First-principles data

B2 CsI
functional: r²SCAN
theoretical band gap: 4.48 eV
experimental value: band gap 6.2 eV

Na3GaF6 (space group Fm-3m)
functional: HSE06
theoretical band gap: 7.85 eV

SiC (space group #216), at the lattice parameters of GeC
functional: GLLB-SC
theoretical band gap: 2.63 eV
experimental value: unstrained SiC (β (cubic, diamond-type), F-43m): band gap 2.2 eV

Ru2Cu (space group Fm-3m), on the lattice of Al2Cu
functional: PBEsol
theoretical band gap: 0.00 eV

Cu3Al5 (space group Pm), -1.2% biaxial strain in the (001) plane
functional: revPBE+D3(BJ)
theoretical band gap: 0.00 eV

perovskite KNiF3 (space group #221), +1.6% isotropic strain within the (001) plane
functional: RPBE
remark: doubtful
theoretical band gap: 0.00 eV
experimental value: unstrained KNiF3 (cubic perovskite, Pm-3m): band gap 6.2 eV (approximate value)

Fe11Ni (space group #187)
functional: PBE
remark: doubtful
theoretical band gap: 0.00 eV

B6N5P (space group #155)
functional: TPSS
theoretical band gap: 1.93 eV